Simulation summary

| Formula | Symmetry | Method | Remark | Theoretical min. direct gap [eV] | experiment |
|---|---|---|---|---|---|
| TlInP2Se6 | R-3 | HSE06 | - | 1.45 | - |
| CrZr6I12 | R-3 | HSE06 | - | 1.62 | - |
| ordered ZrI1.5Br0.5 | Cm | HSE06 | - | 0.81 | - |
| CsTlCl3 | Fm-3m | HSE06 | - | 2.16 | - |
| AuRhO2 | R-3m | HSE06 | - | 2.55 | - |
| KFeF4 | Cmcm | HSE06 | - | 4.92 | - |
| chalcopyrite MgSiP2 | I-42d | r2SCAN | - | 1.62 | band gap 2.2 eV |
| Mo3SeI4 | C2/m | HSE06 | - | 1.99 | - |
| CoVAs2O6 | P4122 | r²SCAN+U | - | 2.83 | - |
| Ba2SrWO6 | F-43m | HSE06 | - | 4.12 | - |
| Ba3PbBr8 | I4/mmm | HSE06 | - | 4.64 | - |
| SmBO3 | P-1 | HSE06 | 4f levels left out | 7.08 | - |
| K2NaAlP2 | Ibam | HSE06 | - | 2.64 | - |
| Zn7In11Ge7P25 | P1 | HSE06 | - | 1.76 | - |
| K2Na3Cd5O5F5 | P4mm | HSE06 | - | 2.61 | - |
| AlRuO4 | I41md | HSE06 | - | 1.46 | - |